Calculated properties

- hexagonal RbY2TlTe4 (#187): SCAN+rVV10 electron effective mass 0.55 mₑ
- K3Sc3TeSe5 (Cm): TM directionally averaged hole effective mass (harmonic mean) 0.392 mₑ, alloy formation enthalpy from the R-3m parent compounds KScSe2 and KScTe2 10.65 meV/atom
- rhombohedral Li2HfCl6 (#148), uniaxially strained by -3% along [11-20]: HSE06+D3 length of lattice vector a 6.309 angstrom, unit-cell parameter c 18.06 angstrom, crystallographic density D_x 3.308 g/cm^3, ⟨d_NN⟩ 2.450 angstrom, shortest Cl–X distance (X in the first shell) 2.431 angstrom, first-shell Cl bond distance (max.) 2.564 angstrom
- rhombohedral ordered InP0.75Sb0.25 (#160): PBEsol E_f -0.13 eV per atom
- chalcopyrite CdSnP2 (#122), under +1.5% shear between [110] and [001]: PBEsol (remark: without LO-TO splitting) maximum zone-center phonon frequency (no LO-TO splitting) 340 cm-1
- tetragonal In3BP4 (#115): PET-OMAD-S (machine-learned potential) lowest zone-centre optic mode frequency (negative when imaginary) 50.20 cm-1, orientation-averaged phonon thermal conductivity at 300 K 10.12 W/(m K), κ_L perpendicular to c at 300 K 10.80 W/(m K), lattice thermal conductivity κ_L along c at 300 K 8.762 W/(m K), κ_l,avg (300 K, no isotope scattering) 10.16 W/(m K)
- cubic Cs2NaWF6 (#225): r²SCAN E_f -2.59 eV per atom
- rhombohedral RaPbSe2 (#166): SOGGA electron effective mass 0.21 mₑ
- tetragonal LaCd2HgSi (#107): PET-OMat-S (machine-learned potential) Hill-averaged shear modulus G_H 33.11 GPa, VRH-averaged elastic modulus E 85.06 GPa, C11 107.6 GPa, C12 44.98 GPa, C13 46.88 GPa, C33 99.12 GPa
- hexagonal ZrN (#189), (0001)-plane biaxial strain: -1.2%: HSE06 atomic volume 12.8 Å³ per atom [observed: unstrained ZrN (Fm-3m): volume 11.99 Å³/atom (diffraction)]
- orthorhombic Hf2TaNbC4 (#25): PBEsol E_f -0.85 eV per atom
- L12 Pd3Sn (#221), (111)-plane biaxial strain: -1.5%: HSE06 computed energy band gap 0.00 eV
- Ca2Rh3Ni (R-3m): r²SCAN E_f -0.40 eV per atom
- Ga4AlPAs4 (R3m), -2.25% biaxial strain in the (0001) plane, other dimensions held: HSEsol computed minimum direct energy gap 1.776 eV
- CsKNa2Te2 (P4mm): PBEsol+SOC electron effective mass 0.22 mₑ
- cubic MgZrIrRh (#216), with the lattice vectors of MgTiIrRh: PBEsol mean density of states in a window of roughly ±0.2 eV centred on E_F 0.202 states/eV per atom, mean magnitude of the group velocity on the Fermi surface 4.859 10⁵ m/s, polarization-averaged intraband plasma energy 2.942 eV, mean ρ_0 × λ over crystal directions 34.07 10⁻¹⁶ Ω m²
- monoclinic Cu2Ga2Se2TeS (#5): PBE0+SOC atomic volume 22.5 Å³ per atom
- CaMg5As4 (P-3m1): PBEsol (remark: doubtful) direction-averaged optical dielectric constant 10.03, orientation-averaged phonon thermal conductivity at 300 K 2.667 W/(m K), κ_L perpendicular to c at 300 K 2.684 W/(m K), lattice thermal conductivity κ_L along c at 300 K 2.632 W/(m K), κ_l,avg (300 K, no isotope scattering) 2.685 W/(m K), direction-averaged n(0) 3.167
- Ni5PdSn2 (I4/mmm): PBEsol mean density of states in a window of roughly ±0.4 eV centred on E_F 0.817 states/eV per atom, alloy formation enthalpy from the Pm-3m parent compounds Pd3Sn and Ni3Sn 31.16 meV/atom, Hill-averaged shear modulus G_H 84.03 GPa, VRH-averaged elastic modulus E 219.5 GPa, maximum zone-centre phonon frequency ω_max of the modelled cell 278.1 cm-1, polycrystalline Poisson's ratio ν (Hill average) 0.306
- tetragonal LuPd2Ag (#123): HISS atomic volume 17.5 Å³ per atom
- ZrV2Ru3 (P4/mmm): r²SCAN room-temperature resistivity 42.1 micro-ohm cm
- orthorhombic TlCuHfSe3 (#63): r²SCAN-L computed minimum direct energy gap 0.626 eV
- hexagonal CdS: HISS computed energy band gap 2.67 eV [observed: band gap 2.41 eV (wurtzite, 300 K)]
- monoclinic Lu4S4TeSe (#12): rev-vdW-DF2 atomic volume 26.3 Å³ per atom
- monoclinic RuPt5 (#12): HSE06 E_f 0.00 eV per atom
- ZnGa2GeN4 (I-42m), +3% biaxial strain in the (001) plane: r²SCAN ε_⊥ (normal to the (001) plane) -3.445 %
- SrCaBr2 (R-3m): r²SCAN (remark: without LO-TO splitting) maximum zone-center phonon frequency (no LO-TO splitting) 154 cm-1
- Au2MgZn (P4/mmm): SOGGA C33 120.9 GPa, C44 67.23 GPa, polycrystalline Poisson's ratio ν (Hill average) 0.380
- cubic HfVF6 (#225): SCAN+rVV10 maximum spin magnetic moment on a single atom 2.677 Bohr magnetons
- HfTiN2Br2 (P2/m): r²SCAN+D3(BJ) electron effective mass 1.29 mₑ
- orthorhombic Fr2CuAgTiSe4 (#21): PBEsol bulk modulus B_0 29 GPa
- calcite-type MgCO3, uniaxially strained by -3% along [1-100]: r²SCAN lowest zone-centre optic mode frequency (negative when imaginary) 219.6 cm-1, orientation-averaged phonon thermal conductivity at 300 K 18.89 W/(m K), κ_L perpendicular to c at 300 K 19.09 W/(m K), lattice thermal conductivity κ_L along c at 300 K 18.50 W/(m K), κ_l,avg (300 K, no isotope scattering) 19.33 W/(m K) [observed: unstrained MgCO3 (magnesite, R-3c): thermal conductivity 5.83 W/(m K), thermal conductivity 5.82 W/(m K) (298 K, natural)]